| compound | space group | system | functional | remark | result | lab value |
|---|---|---|---|---|---|---|
| monoclinic ordered Co$_{2}$Si$_{0.75}$Ge$_{0.25}$ | Pm | -3% uniaxial strain along [010] | DFT (PBEsol) | - | net moment 0.12 μB/atom | - |
| trigonal V$_{2}$In$_{4}$O$_{7}$ | P-3m1 | - | PBE+U | - | largest spin moment on one atom 0.000 μB | - |
| CsCl-type CsAu | Pm-3m | +2% uniaxial strain along [110] | B3LYP | - | calculated band gap 1.96 eV | unstrained CsAu (CsCl type, Pm-3m): optical gap = 2.6 eV (298 K) |
| CoNiGeSi | P21 | -0.8% biaxial strain in the (001) plane | DFT (PBE) | - | volume 11.9 Å³/atom | - |
| cubic SnHfSr$_{2}$O$_{6}$ | Fm-3m | - | r2SCAN meta-GGA | - | mean electron mass 0.36 m_e | - |
| monoclinic ordered NiGe$_{0.5}$Si$_{0.5}$ | Pm | - | LAK | - | density of states within about 0.4 eV of the Fermi level 0.306 states/eV per atom | - |
| InAlNSb | P3m1 | - | PET-OMat-S (machine-learned potential) | without LO-TO splitting | top optical phonon 642 cm-1 | - |
| tetragonal CdHg$_{2}$SeTe$_{2}$ | I-4m2 | - | SevenNet-l3i5 (machine-learned potential) | without LO-TO splitting | top optical phonon 144 cm-1 | - |
| tetragonal CuCs$_{2}$SbF$_{6}$ | P4/mmm | - | DFT (PBEsol) | - | volume 19.4 Å³/atom | - |
| cubic NiPdMnGe | F-43m | - | DFT (PBE) | - | net moment 1.01 μB/atom | - |
| trigonal Sb$_{3}$AlB$_{2}$P$_{6}$ | P31m | - | DFT (PBE) | - | energy of formation 0.08 eV/atom | - |
| body-centered cubic Nb | - | - | r2SCAN meta-GGA | - | volume 18.0 Å³/atom | volume = 17.98 Å³/atom (diffraction) |
| rhombohedral Rh$_{2}$S$_{3}$ | R-3c | at 6 GPa | MACE-MPA-0 (machine-learned potential) | - | volume 16.1 Å³/atom | Rh2S3 (Pbcn) at ambient pressure: volume = 15.54 Å³/atom (diffraction) |
| SnSi3C4 | P-43m | -2.4% uniaxial strain along [111] | DFT (PBEsol) | without LO-TO splitting | top optical phonon 802 cm-1 | - |
| HfMoC | Pnma | - | DFT (PBE) | - | energy of formation -0.42 eV/atom | - |
| monoclinic ordered Cd$_{0.5}$Zn$_{0.5}$PS$_{3}$ | C2 | +1% biaxial strain in the (001) plane | PBE+D3(BJ) | - | mean electron mass 0.28 m_e | - |
| Rb3CrGe2O7 | P63/mmc | - | PBE+U | - | energy of formation -2.07 eV/atom | - |
| cubic Rh$_{2}$ZnO$_{4}$ | Fd-3m | +2% biaxial strain in the (001) plane | CHGNet 0.3.0 (machine-learned potential) | - | energy relative to the unstrained cell 3.882 meV/atom; mean in-plane stress, positive in tension 2.798 GPa | - |
| TaNbC2 | Pmm2 | - | DFT (PBEsol) | - | transverse speed of sound in a polycrystal 3.408 km/s; elastic Debye temperature 505.3 K | - |
| Bi7Sb | R3m | +2% uniaxial strain along [0001] | MACE-MPA-0 (machine-learned potential) | - | volume 36.7 Å³/atom | - |
| GeSe | - | 2D sheet | LAK | - | electron affinity 4.04 eV | - |
| tetragonal Mn$_{2}$Na$_{4}$Rb$_{2}$O$_{5}$ | P4$_{2}$/mnm | - | PBE+U | - | volume 18.0 Å³/atom | - |
| trigonal ordered Ge$_{0.875}$Sn$_{0.125}$ | P3m1 | +3% biaxial strain in the (0001) plane, other dimensions held | PET-OMAD-S (machine-learned potential) | - | energy relative to the unstrained cell 18.03 meV/atom; mean in-plane stress, positive in tension 3.666 GPa | - |
| GeC5Si2 | Cm | +2% uniaxial strain along [100], other dimensions held | MACE-MPA-0 (machine-learned potential) | - | energy relative to the unstrained cell 5.814 meV/atom; uniaxial stress, positive in tension 9.438 GPa | - |
| tetragonal ordered Zr$_{0.5}$Ti$_{0.5}$N | P4/mmm | - | DFT-LDA | - | density of states within about 0.2 eV of the Fermi level 0.422 states/eV per atom; mean Fermi velocity 7.238 10⁵ m/s | - |
| cryolite-type ScNa3Cl6 | - | - | DFT (PBE) | without LO-TO splitting | top optical phonon 304 cm-1 | - |
| trigonal Sn$_{2}$GeSeTe$_{2}$ | P3m1 | - | HSE06@PBE | doubtful: the gap is so narrow that the bands may be crossed or inverted | calculated smallest direct gap 0.132 eV | - |
| trigonal Sn$_{5}$Ge$_{7}$ | P3 | +3.6% shear strain between [0001] and [11-20] | PET-OMat-S (machine-learned potential) | - | energy relative to the unstrained cell 2.931 meV/atom; shear stress 0.919 GPa | - |
| rhombohedral SnC | R3m | -1.5% biaxial strain in the (0001) plane | DFT (PBE) | - | hole mass (harmonic mean over directions) 0.210 m_e; energy relative to the unstrained cell 7.323 meV/atom; mean in-plane stress, positive in tension -4.897 GPa | - |
| orthorhombic VHgTl$_{4}$O$_{5}$ | Cmcm | - | PBE+U | - | net moment 0.00 μB/atom | - |
| trigonal ordered Cd$_{0.25}$Zn$_{0.75}$O | P3m1 | +4.5% uniaxial strain along [0001], other dimensions held | DFT (PBEsol) | - | mean distance to the nearest neighbour 2.019 Å; shortest distance from O to its first shell of neighbours 1.978 Å; longest distance from O to its first shell of neighbours 2.249 Å | - |
| full-Heusler Co$_{2}$MnGe | - | - | DFT-LDA | - | elastic Debye temperature 503.6 K | - |